First-principles data

LaMoN3 in C2/c, monoclinic; G0W0@r²SCAN; calculated minimum direct gap minus fundamental gap from G0W0, excluding exciton binding 0.04 eV
double perovskite Ba2MnMoO6 in Fm-3m; DFT-r2SCAN; largest atomic magnetic moment 4.13 μB; magnetisation μ_0M 0.00 T; energy change from FM to the most stable non-FM ordering -23 meV per magnetic atom [expt.: ordered moment = 4.04 μB (cubic rock-salt-ordered double perovskite, powder, for Mn, neutron diffraction)]
BP4S3Br3 in P21/m, monoclinic; r²SCAN+D4; V/N 26 Å³ per atom
bonaccordite (Ni2FeO2(BO3)); r²SCAN+U; largest atomic magnetic moment 3.96 μB; magnetisation μ_0M 0.41 T; energy change from FM to the most stable non-FM ordering -46 meV per magnetic atom
BaPtH6 in R-3m, rhombohedral; DFT-HSE06; calculated bandgap energy 3.9 eV
Sr2Al2SiO7 in Cmm2; DFT-r2SCAN; magnetization M 0.0 μB/atom
Tl4SI2 in Pbam, orthorhombic; r²SCAN+rVV10; ΔH_f -0.5 eV atom⁻¹
GaCr5Se8 in C2/m; DFT-r2SCAN; incompressibility 52 GPa
InBi in F-43m, cubic; the RPA on a second structure type (on r²SCAN's orbitals); relative energy ΔE of the NaCl-type structure (RPA) 37 meV atom⁻¹
Ca3Ga5 in Cmcm; DFT-r2SCAN; modulus of rigidity (G) 40 GPa; Young's modulus 95.4 GPa
Ag2CdSiS4 in Pc, monoclinic; r²SCAN+rVV10; magnetization M 0.0 μB/atom
LiLa4CuO8(131) slab in Cmmm, orthorhombic; DFT-r2SCAN; surface formation energy 1.0 J m-2
Ti2Pd2Au(010) slab in Cmcm, orthorhombic; DFT-r2SCAN; work function φ 4.4 eV
Na2Al2TeS3 in C2, monoclinic; the RPA on the volume (on PBEsol's orbitals); RPA equilibrium volume 24.76 Å³ per atom
TiV2C2 in R-3m, (01-15) surface; DFT-r2SCAN; work function φ 4.4 eV
Rb2NaTaSe4 in Fddd, orthorhombic; G0W0@HSE06; lowest direct HSE06+G0W0 bandgap 3.88 eV; minimum direct gap minus fundamental gap (G0W0 on HSE06) 0.02 eV